First-principles data

formula	space group	case	theory	E_vac − E_F [eV]	expt.
titanium (0001)	No. 191	top layer half a plane of Ti, then 2 Ti	r²SCAN	3.60	Ti (P63/mmc): work function 4.45 eV ((0001) face)
Sn4CoFe (110)	No. 97	top layer 2 Sn, then Sn and FeCo	r²SCAN	4.34	-
Sc2RuAg3	P4/mmm	(001) surface, ending in half a plane of Ag over Ag and Sc	r²SCAN	3.93	-
In4AuEu (112)	No. 63	top layer In, then Au	r²SCAN	3.96	-
GaPdY (101)	No. 62	top layer YPd, then Y	r²SCAN	3.21	-
AlPtSi (100)	No. 216	top layer Pt, then AlSi	r²SCAN	4.50	-
CuNiCr4Se8	F-43m	(111) surface, ending in Cr over Cu	r²SCAN	3.85	-
D0a Ni3Mo (010)	-	top layer half a plane of Ni, then MoNi	r²SCAN	4.68	-
hexagonal C40 titanium disilicide (0001)	-	top layer TiSi2, then TiSi2	r²SCAN	3.79	TiSi2 (Fddd): work function 3.95 eV
Th2AlH4	I4/mcm	(101) surface, ending in half a plane of H over H	r²SCAN	2.98	-
ZnRh3Y4 (001)	No. 47	top layer YZn, then YRh	r²SCAN	3.49	-
AlFe3Si2 (001)	No. 123	top layer Fe, then Si	r²SCAN	4.19	-
AgGeSiP3 (100)	No. 8	top layer P, then Si	r²SCAN	5.13	-
W3Mo	Immm	(101) surface, ending in half a plane of Mo over W	r²SCAN	3.83	-
quadruple perovskite calcium copper ruthenate (211)	-	top layer O, then CaRu (out of CaCuRu2), O, O and O	r²SCAN	4.94	-
NiMoWB2 (001)	No. 44	top layer W, then Mo	r²SCAN	4.78	-
Nb3CrS6 (10-11)	No. 182	top layer S, then Nb, S, S, Nb, S and Cr	r²SCAN	4.48	-
IrNi (001)	No. 141	top layer IrNi, then IrNi	r²SCAN	5.38	-
YRhIr	Imma	(011) surface, ending in Rh over Y	r²SCAN	3.19	-
tetragonal chromium monoboride (101)	-	top layer Cr, then B and Cr	r²SCAN	4.01	CrB (Cmcm): work function 3.02 eV (extrapolated to 0 K from linear high-temperature dependence)
Au3Hf (010)	No. 59	top layer 2 Au, then HfAu	r²SCAN	5.01	-
CaV3Sb4	Fmmm	(111) surface, ending in VSb over Sb	r²SCAN	4.01	-
Cu4ZrSc3 (100)	No. 123	top layer half a plane of Cu, then Sc3Zr	r²SCAN	3.83	-
AlPd2Sr2 (100)	No. 43	top layer Al, then Sr	r²SCAN	3.03	-